DFT results

PBE+D3(BJ) gives NbVO4 (space group P-6m2) a magnetic moment per atom of 0.01 μB/atom. BLYP+D3(BJ) predicts that ordered GaSe0.5S0.5 (space group P63mc, #186) (-1% biaxial strain parallel to (0001)) has a mean atomic volume of 22.6 Å³/atom. LAK gives Nb5As6 (space group P63/mcm) an average DOS within approximately ±0.4 eV of the Fermi level of 0.565 states/eV per atom. DFT (PBE) predicts that Ge1 Hf2 (space group I4/mcm, #140) (-1% biaxial strain parallel to (001)) has a unit-cell parameter a of 6.566 Å, a lattice parameter c of 5.357 Å, a density ρ of 12.36 g cm⁻³, a mean nearest-neighbor separation of 2.772 Å, a shortest center-to-vertex distance in the Hf coordination polyhedron of 2.819 Å and a maximum distance from Hf to its first-shell neighbors of 3.508 Å. Experiment gives unstrained Ge1 Hf2 (I4/mcm) a = 6.595 Å (polycrystal, powder X-ray diffraction). DFT (PBEsol) gives Co1 Fe1 Ni1 Pt1 (space group Pmmm, #47) (+1.6% biaxial strain in (010), no Poisson relaxation) (remark: doubtful) a strain energy per atom of 9.070 meV/atom. MACE-MPA-0 (machine-learned potential) predicts that Hf2 N3 V2 (space group R3m, #160) has a mean atomic volume of 11.3 Å³/atom. PET-OMAD-S (machine-learned potential) gives In1 N3 Sc2 (space group C2/m, #12) (+0.8% biaxial strain parallel to (001)) a strain energy per atom of 1.734 meV/atom and a mean in-plane normal stress in the tension-positive convention of 2.953 GPa. DFT (LDA) predicts that Ga1 N1 O4 (space group I-4, #82) has an elastic tensor component C13 of 55.09 GPa, an elastic tensor component C33 of 73.85 GPa and an elastic tensor component C44 of 34.97 GPa. DFT (PBEsol) predicts that BaSrNbTiO6 (space group P4mm) (-2.4% biaxial strain in the (001) plane) has an average DOS within approximately ±0.2 eV of the Fermi level of 0.187 states/eV per atom, a strain energy per atom of 20.33 meV/atom and a mean in-plane normal stress in the tension-positive convention of -10.83 GPa. DFT (LDA) gives CdIn2S4 (space group Fd-3m) a directionally averaged hole effective mass (harmonic mean) of 0.899 mₑ. Measurements on it find a hole mass of 0.3 m_e. DFT (PBE) predicts that Hf1 O9 Pb3 Zr2 (space group Cmmm, #65) (remark: doubtful) has a m_e* of 0.27 mₑ. DFT (PBEsol) predicts that 15R-SiC (space group R3m, #160) (remark: without LO-TO splitting) has a highest optical phonon frequency at Γ of 923 cm⁻¹. As measured, it has a highest zone-centre phonon of 965 cm⁻¹ (15R, Raman). vdW-DF-C09 predicts that Cd1 S5 Sn4 (space group I4/mmm, #139) (+1.5% biaxial strain in (001), no Poisson relaxation) has a strain energy per atom of 4.809 meV/atom and a mean in-plane normal stress in the tension-positive convention of 2.089 GPa. DFT (PBEsol) gives Cd1 S1 (space group P63mc, #186) a m_e* of 0.11 mₑ. In the lab, Cd1 S1 (wurtzite, P63mc) shows an electron mass of 0.21 m_e (300 K). DFT (PBEsol) gives Hf1 O6 Zr2 (space group P-3m1, #164) a formation energy from the elements of -3.51 eV per atom. DFT (PBE) predicts that CuAlO2 (space group R3m) has a formation energy from the elements of -1.65 eV per atom. DFT (PBE) predicts that VTaC2 (space group R-3m) (+0.75% uniaxial strain along [0001]) has a unit-cell parameter a of 3.073 Å, a lattice parameter c of 15.00 Å, a density ρ of 10.39 g cm⁻³, a mean nearest-neighbor separation of 2.153 Å, a shortest center-to-vertex distance in the V coordination polyhedron of 2.136 Å and a maximum distance from V to its first-shell neighbors of 2.136 Å. DFT (LDA) gives fct CoPt (AFM, alternating (001) planes) a magnetic moment per atom of 0.00 μB/atom. Experiment gives CoPt (P4/mmm) a net moment of 1.2 μB/atom. MACE-MPA-0 (machine-learned potential) predicts that half-Heusler IrMnSb (space group F-43m) (+2.4% uniaxial strain along [001]) has a strain energy per atom of 3.326 meV/atom and a uniaxial stress σ (positive in tension) of 2.291 GPa. DFT (r2SCAN) gives Cu2 La1 Si2 (space group I4/mmm, #139) ([110] axis strained uniaxially by +3%) an average DOS within approximately ±0.2 eV of the Fermi level of 0.279 states/eV per atom, a strain energy per atom of 6.177 meV/atom and a uniaxial stress σ (positive in tension) of 3.799 GPa. DFT (PBEsol) gives Ag1 F2 H1 (space group R-3m, #166) an elastic tensor component C11 of 46.23 GPa, an elastic tensor component C12 of 42.10 GPa, an elastic tensor component C13 of 49.69 GPa, an elastic tensor component C33 of 71.59 GPa and an elastic tensor component C44 of 3.51 GPa. CHGNet 0.3.0 (machine-learned potential) gives Ti (space group P6/mmm) (at 6 GPa) a mean atomic volume of 16.0 Å³/atom. When Ti (P63/mmc) at ambient pressure is measured, the volume is 17.66 Å³/atom (diffraction). DFT (PBE) predicts that Cu5 O6 Sn1 (space group P3m1, #156) has a density ρ of 5.811 g cm⁻³, a mean nearest-neighbor separation of 1.987 Å, a unit-cell parameter a of 3.276 Å, a lattice parameter c of 16.37 Å and a ⟨d_NN⟩ (Sn site, 4-fold coordination) of 2.152 Å. MACE-MPA-0 (machine-learned potential) gives Al1 Ga1 Se3 (space group R3c, #161) a Hill-averaged shear modulus G_H of 20.73 GPa, a Young's modulus E in the Hill approximation of 56.04 GPa, an elastic tensor component C11 of 104.2 GPa, an elastic tensor component C12 of 60.89 GPa, an elastic tensor component C13 of 33.80 GPa and an elastic tensor component C33 of 105.1 GPa. PBE+D3(BJ) predicts that 4H-SnS2 has a mean atomic volume of 22.6 Å³/atom. rev-vdW-DF2 predicts that O3 Pb1 Zr1 (space group P4mm, #99) (+2% biaxial strain parallel to (001)) has a m_e* of 0.33 mₑ. SevenNet-0 (machine-learned potential) gives Ge5 Pb1 Si4 (space group Imm2, #44) a lowest q = 0 optical phonon frequency ν_opt (minus sign if imaginary) of 28.58 cm⁻¹. MACE-MPA-0+D3(BJ) (machine-learned potential) predicts that ordered Zr0.5Ti0.5O2 (space group C2/m, #12) ([010] axis strained uniaxially by +1.6%) has a strain energy per atom of 2.002 meV/atom and a uniaxial stress σ (positive in tension) of 2.958 GPa. DFT (PBE) gives AuScAg2 (space group Fm-3m) (on the lattice of AuScZn2) a mean nearest-neighbor separation of 2.785 Å and a ⟨d_NN⟩ (Ag site, 8-fold coordination) of 2.785 Å. DFT (PBE) gives Mo1 Si1 (space group P213, #198) an average DOS within approximately ±0.2 eV of the Fermi level of 0.692 states/eV per atom. DFT (PBEsol) gives Br3 Cs1 Sr1 (space group Pm-3m, #221) (constrained to the CsCaBr3 lattice) a mean nearest-neighbor separation of 3.056 Å and a ⟨d_NN⟩ (Sr site, 6-fold coordination) of 2.823 Å. DFT (r2SCAN) gives AlBNAs (space group R3m) (-1.5% biaxial strain in the (0001) plane) a mean atomic volume of 12.1 Å³/atom.